Lattice constant a: theory against experiment

### BaPt2S3 (P41212)
| source | value | notes |
|---|---|---|
| lab | 6.765 Å | diffraction |
| GGA-PBE | 6.876 Å | calculated |

### LaNiGe (I41md)
| source | value | notes |
|---|---|---|
| lab | 4.208 Å | single crystal, single-crystal X-ray diffraction |
| r²SCAN | 4.215 Å | calculated |

### NdB6 (Pm-3m)
| source | value | notes |
|---|---|---|
| lab | 4.126 Å | CaB6 type, single crystal, X-ray diffraction |
| optB86b-vdW | 4.128 Å | calculated |
| HSEsol | 4.102 Å | calculated |
| LDA | 4.077 Å | calculated |
| GGA-PBE | 4.135 Å | calculated |
| HSE06 | 4.12 Å | calculated |

### Ni2AuSn4 (R-3m)
| source | value | notes |
|---|---|---|
| lab | 4.226 Å | diffraction |
| r²SCAN | 4.24 Å | calculated |

### Ni2B (I4/mcm)
| source | value | notes |
|---|---|---|
| lab | 4.993 Å | CuAl2 type |
| PBE0 | 4.893 Å | calculated |
| LDA | 4.871 Å | calculated |
| optB86b-vdW | 4.951 Å | calculated |
| HSE06 | 4.898 Å | calculated |
| r²SCAN | 4.927 Å | calculated |

### NbOCl3 (P42/mnm)
| source | value | notes |
|---|---|---|
| lab | 10.87 Å | tetragonal |
| r2SCAN+D3(BJ) | 10.92 Å | calculated |

### L12 UTl3
| source | value | notes |
|---|---|---|
| lab | 4.67 Å | AuCu3 type, given as U-U distance |
| lab | 4.675 Å | fcc reflections; Cu3Au type suggested, X-ray diffraction |
| GGA-PBEsol | 4.654 Å | calculated |

### Fe (Fm-3m)
| source | value | notes |
|---|---|---|
| lab | 3.591 Å | γ, fcc, 295 K |
| lab | 3.59 Å | γ, fcc |
| r²SCAN | 10.23 Å | calculated |
| GGA-PBEsol | 3.408 Å | calculated |

### PtS2 (P-3m1)
| source | value | notes |
|---|---|---|
| lab | 3.544 Å | CdI2 type |
| PBE+D3(BJ) | 3.579 Å | calculated |

### tetragonal CsAuI3 perovskite
| source | value | notes |
|---|---|---|
| lab | 8.285 Å | tetragonal distorted perovskite, single crystal, 298 K, single-crystal X-ray diffraction |
| lab | 8.284 Å | tetragonal distorted perovskite, powder X-ray diffraction |
| r²SCAN | 8.355 Å | calculated |
| MS2 | 8.252 Å | calculated |
| PBE0 | 8.471 Å | calculated |
| HSE06 | 8.454 Å | calculated |
| GGA-PBEsol | 8.146 Å | calculated |

### NiCo2O4 (Fd-3m)
| source | value | notes |
|---|---|---|
| lab | 8.13 Å | powder XRD |
| r²SCAN | 8.019 Å | calculated |
| GGA-PBEsol | 7.97 Å | calculated |

### Cu3Sb (Fm-3m)
| source | value | notes |
|---|---|---|
| lab | 6.01 Å | D0_3 (BiF3 type) |
| lab | 6.012 Å | Fe3Al type (D0_3), high-temperature phase |
| lab | 6 Å | cubic, CaF2-related |
| GGA-PBEsol | 6.128 Å | calculated |
| r²SCAN | 6.173 Å | calculated |